First-principles data

We ran PBE on TiHfSnBaO6 (space group F-43m) and found that its cell volume per atom is 13.6 Å³/atom.
We ran PBE on MgAl5 (space group P2/m) and found that its volumetric mass density is 2.534 g/cm3, its mean nearest-neighbor separation is 2.861 Å, its cell parameter a is 5.064 Å, its unit-cell edge length b is 2.892 Å, its length of lattice vector c is 7.124 Å and its ∠(a, c) of the conventional cell is 90.63 degrees.
When MnGeS2 (space group C2/m) (-1.5% biaxial strain in the (001) plane) is calculated with LDA (VWN)+U, the highest spin magnetic moment among all atomic sites is 4.439 μ_B.
We ran PBE on SiO2 (space group C2) and found that its cell parameter a is 7.661 Å, its unit-cell edge length b is 12.05 Å, its length of lattice vector c is 4.959 Å, its volumetric mass density is 1.903 g/cm3, its mean nearest-neighbor separation is 1.627 Å and its ∠(a, c) of the conventional cell is 113.7 degrees. In experiments on SiO2 (amorphous, quartz glass), the density is 2210 kg/m³, or 2.21 g/cm³ (293 K).
We ran PBEsol on Ti2TaZrSi4 (space group Pmmm) and found that its cell volume per atom is 15.3 Å³/atom.
When In2ScBN4 (space group Pm) is calculated with PBE, the In-site bond length averaged over the 4 nearest neighbours is 2.145 Å.
We ran rev-vdW-DF2 on PbGeS2 (space group Pmc21) and found that its cell parameter a is 3.928 Å, its unit-cell edge length b is 4.273 Å, its length of lattice vector c is 11.13 Å, its volumetric mass density is 6.115 g/cm3 and its mean nearest-neighbor separation is 2.511 Å.
We ran PBE on KO3Br (space group R3m) (-3% biaxial strain in the (0001) plane, other dimensions held) (remark: without LO-TO splitting) and found that its highest-frequency Γ mode without LO–TO splitting is 762 1/cm.
When LiSiNO (space group Pca21) (-3.6% uniaxial strain along [010]) is calculated with PBE, the orientationally averaged effective hole mass (harmonic average) is 2.319 m_0, the elastic strain energy is 6.536 meV/atom and the uniaxial stress (+ tensile, − compressive) is -5.870 GPa.
When WO3 (space group Cmcm) is calculated with revPBE (remark: without LO-TO splitting), the highest-frequency Γ mode without LO–TO splitting is 977 1/cm.
When Ni3Fe3CoMn (space group P-4m2) is calculated with SevenNet-l3i5 (machine-learned potential) (remark: not the ground state), the stiffness matrix element C44 is 115.0 GPa and the polycrystalline Poisson's ratio ν (Hill average) is 0.235.
When cubic Sr2NiWO6 (space group Fm-3m) (at 2 GPa) is calculated with MACE-MPA-0 (machine-learned potential), the cell volume per atom is 12.7 Å³/atom. Measurements on Sr2NiWO6 (I4/m) at ambient pressure find a volume of 12.22 Å³/atom (diffraction).